When Al3 Co1 (P6_3/mmc) is calculated with HSE06, the volume is 13.6 Å³/atom.
Measurements on unstrained BN (F-43m) find a volume of 5.91 Å³/atom (diffraction). When w-BN (P63mc) (-4.5% uniaxial strain along [11-20]) is calculated with non-SCC DFTB (tight binding), the volume is 6.1 Å³/atom.